DFT results

## ZnGeN₂ in R3m
PBE+D3(BJ) results
remark: without LO-TO splitting
highest Γ-point phonon frequency: 762 cm⁻¹
observed: ZnGeN2 (Pna21): highest zone-centre phonon 785.9 cm⁻¹ (single crystal, polarized micro-Raman)